Crystal	Symmetry	System	Method	Remark	Result	observed
Ga7P6As	Cm	Al substituting for Ga (site 2 of 4), 1 in 14	PBE	-	calculated largest energy gap near the Fermi level 1.318 eV; calculated HOMO-LUMO energy gap ΔEHL 1.318 eV	-
Al6P2AsSb3	No. 25	neutral Al on the P site (site 2 of 2), vs. pure elements, 24 atoms/cell	r2SCAN	-	ΔEf 3.87 eV	-
CaBaGe2O6	No. 123	-	PBEsol	-	density of states within about 0.4 eV of the Fermi energy 0.019 states/eV per atom	-
KInTe2	I4/mcm	(101) surface, 8.5 Å film	PBE	-	ionization energy 4.77 eV	-
Al5Ga3P7Sb	Cm	-	SevenNet-0 (machine-learned potential)	-	ΔHf -0.49 eV/atom	-
NiAgCu2	I-4m2	-	MACE-MPA-0 (machine-learned potential)	-	ΔHf 0.14 eV/atom	-
CdMgSe2(110) surface	No. 122	t_film = 10.6 Å	PBE+D3(BJ)	-	ionization energy 6.01 eV	-
Co(111) surface	No. 225	t_film = 10.0 Å	PBEsol	-	electron work function 5.20 eV	Co (fcc, Fm-3m): work function = 5 eV
Hf2ZrGeO8	No. 25	-	revPBE	-	hole effective mass (harmonic mean over directions) 3.200 m_0	-
Sr2NCl	No. 166	In at the Sr position, 1 out of 14	PBE	-	energy of substitution 1.99 eV	-
In2HgSe4	No. 5	-	PBEsol	-	cell volume per atom 28.3 Å^3/atom	In2HgSe4 (I-4): volume = 28.00 Å³/atom (diffraction)
δ′-Ti2N(001) surface	-	t_film = 6.6 Å	PBE	-	electron work function 3.52 eV	-
InBP2	No. 160	-	PBE	-	density of states within about 0.2 eV of the Fermi energy 0.055 states/eV per atom	-
fcc Ni(001) surface	-	t_film = 13.9 Å	EAM (force field)	-	specific surface energy 1.57 J/m2	Ni (Fm-3m): mean surface energy = 1.9 J/m²
PbMgI4	No. 164	neutral Pb vacancy, vs. pure elements, 24 atoms/cell	PBE+D3(BJ)	-	ΔEf 3.12 eV	-
FeSi-type OsSi(001) surface	No. 198	t_film = 7.1 Å	PBE	-	electron work function 4.84 eV	-
δ-TiH2(111) surface	-	t_film = 12.8 Å	PBE	-	electron work function 4.15 eV	-
Ni2Ti2GeSi(100) surface	No. 31	t_film = 7.3 Å	LDA	-	density of states within about 0.2 eV of the Fermi energy 1.012 states/eV per atom	-
TaWSSe3	P3m1	neutral S interstitial, 24-atom cell, from the pure elements	PBE	doubtful: it includes the strain energy of another functional's geometry	ΔEf 1.96 eV	-
Zr2Cu(110) surface	No. 12	t_film = 9.0 Å	EAM (force field)	-	specific surface energy 1.39 J/m2	-
VTiO4	No. 65	-	PBEsol	-	length of lattice vector a 6.440 angstrom; lattice parameter b 6.501 angstrom; lattice parameter c 2.875 angstrom; density ρ 4.492 g/cm³; average nearest-neighbor distance ⟨dNN⟩ 1.919 angstrom; minimum nearest-neighbour distance 1.909 angstrom	-
In2SeS	No. 160	2D sheet, 4-layer slab	LDA	doubtful	ionization energy 5.56 eV	-
MoWS3Se	No. 156	neutral W vacancy, vs. pure elements, 24 atoms/cell	PBE	doubtful: it includes the strain energy of another functional's geometry	ΔEf 6.10 eV	-
W3MoGeSi7	Cm	neutral Si vacancy (site 7 of 7), 36-atom cell, from the pure elements	r2SCAN+rVV10	doubtful: it includes the strain energy of another functional's geometry	ΔEf 2.91 eV	-